## rhombohedral Ge3As2Se6 in R-3m
r2SCAN and r2SCAN+rVV10 results
remark: has imaginary modes
electronic permittivity: 40.6
refractive index: 6.37
birefringence: 1.865
reflectance below the gap: 0.531
electronic polarisability: 54.7 Å³ per formula unit
highest polar longitudinal frequency: 228 cm-1

## monoclinic NiMnSc2O6 in P2_1/c
r2SCAN+U and HSE06 results
electronic permittivity: 5.54
ionic permittivity: 14.7
refractive index: 2.35
birefringence: 0.076
reflectance below the gap: 0.163
electronic polarisability: 14.2 Å³ per formula unit

## monoclinic Yb(H2PO2)3 in C2/m
HSE06 results
electronic permittivity: 2.54
refractive index: 1.59
birefringence: 0.051
reflectance below the gap: 0.052
electronic polarisability: 15.7 Å³ per formula unit

## K3P in P63/mmc
HSE06 results
electronic permittivity: 5.57
refractive index: 2.36
birefringence: 0.146
reflectance below the gap: 0.164
electronic polarisability: 19.7 Å³ per formula unit

## trigonal ScInTeO6 in P-31c
r2SCAN results
electronic permittivity: 4.12
ionic permittivity: 8.91
refractive index: 2.03
birefringence: 0.141
reflectance below the gap: 0.115
electronic polarisability: 13.2 Å³ per formula unit

## rhombohedral SrGe(BO3)2 in R-3
HSE06 results
electronic permittivity: 2.95
refractive index: 1.72
birefringence: 0.109
reflectance below the gap: 0.070
electronic polarisability: 10.2 Å³ per formula unit

## tetragonal BaSrZrS4 in I4mm
HSE06 results
electronic permittivity: 6.07
refractive index: 2.46
birefringence: 0.101
reflectance below the gap: 0.179
electronic polarisability: 28.2 Å³ per formula unit

## trigonal CdSb2O6 in P-31m
HSE06 results
electronic permittivity: 3.65
refractive index: 1.91
birefringence: 0.153
reflectance below the gap: 0.098
electronic polarisability: 12.9 Å³ per formula unit

## triclinic Na4NiTeO6 in P-1
HSE06 results
electronic permittivity: 3.02
refractive index: 1.74
birefringence: 0.131
reflectance below the gap: 0.073
electronic polarisability: 13.2 Å³ per formula unit

## K3Co2F7 in C2
r2SCAN+U and HSE06 results
electronic permittivity: 2.14
ionic permittivity: 4.60
refractive index: 1.46
birefringence: 0.008
reflectance below the gap: 0.035
electronic polarisability: 11.5 Å³ per formula unit

## monoclinic YMnTeO6 in C2/c
r2SCAN+U and HSE06 results
electronic permittivity: 3.86
ionic permittivity: 9.60
refractive index: 1.96
birefringence: 0.217
reflectance below the gap: 0.106
electronic polarisability: 13.1 Å³ per formula unit

## cubic RhSbS in P2_13
HSE06 results
electronic permittivity: 15.6
refractive index: 3.95
birefringence: 0.000
reflectance below the gap: 0.355
electronic polarisability: 11.1 Å³ per formula unit

## trigonal WMo3Te2Se6 in P3m1
HSE06 results
electronic permittivity: 13.2
refractive index: 3.63
birefringence: 1.438
reflectance below the gap: 0.323
electronic polarisability: 50.1 Å³ per formula unit

## monoclinic RbZn4(BO3)3 in P2/c
r2SCAN results
electronic permittivity: 2.80
ionic permittivity: 4.60
refractive index: 1.67
birefringence: 0.082
reflectance below the gap: 0.063
electronic polarisability: 19.4 Å³ per formula unit

## rhombohedral NdAl3(BO3)4 in R32
r2SCAN results
electronic permittivity: 3.13
ionic permittivity: 8.81
refractive index: 1.77
birefringence: 0.075
reflectance below the gap: 0.077
electronic polarisability: 18.2 Å³ per formula unit
measured: refractive index 1.72 (huntite, along c)

## CsGdS2 in P63/mmc
HSE06 results
electronic permittivity: 4.54
refractive index: 2.13
birefringence: 0.120
reflectance below the gap: 0.131
electronic polarisability: 15.1 Å³ per formula unit

## VMoF6 in R-3
r2SCAN+U and HSE06 results
electronic permittivity: 2.70
ionic permittivity: 2.77
refractive index: 1.64
birefringence: 0.029
reflectance below the gap: 0.059
electronic polarisability: 9.12 Å³ per formula unit

## chalcopyrite GaAlN2
HSE06 results
electronic permittivity: 4.65
refractive index: 2.16
birefringence: 0.001
reflectance below the gap: 0.134
electronic polarisability: 5.71 Å³ per formula unit
measured: Al0.5Ga0.5N (alloy, P63mc): electronic permittivity 4.4 (film, in the basal plane, infrared ellipsometry)

## orthorhombic Ca2Al2Sn2O9 in Pbcn
HSE06 results
electronic permittivity: 3.25
refractive index: 1.80
birefringence: 0.054
reflectance below the gap: 0.082
electronic polarisability: 18.9 Å³ per formula unit

## trigonal K2S2O6 in P321
r2SCAN results
remark: has imaginary modes
electronic permittivity: 2.19
refractive index: 1.48
birefringence: 0.060
reflectance below the gap: 0.037
electronic polarisability: 11.7 Å³ per formula unit
highest polar longitudinal frequency: 1286 cm-1
measured: refractive index 1.455 (trigonal)

## monoclinic MnS3O9 in Cc
r2SCAN+U and HSE06 results
electronic permittivity: 2.43
ionic permittivity: 4.99
refractive index: 1.56
birefringence: 0.087
reflectance below the gap: 0.048
electronic polarisability: 14.7 Å³ per formula unit

## tetragonal Sr3Co2O4Cl2 in I4/mmm
r2SCAN+U and HSE06 results
electronic permittivity: 3.87
ionic permittivity: 7.58
refractive index: 1.97
birefringence: 0.057
reflectance below the gap: 0.106
electronic polarisability: 21.0 Å³ per formula unit

## hexagonal NaBaBi in P-62m
HSE06 results
electronic permittivity: 9.62
refractive index: 3.10
birefringence: 0.034
reflectance below the gap: 0.263
electronic polarisability: 19.4 Å³ per formula unit

## MgCrBO4 in Pnma
HSE06 results
electronic permittivity: 3.45
refractive index: 1.86
birefringence: 0.143
reflectance below the gap: 0.090
electronic polarisability: 6.83 Å³ per formula unit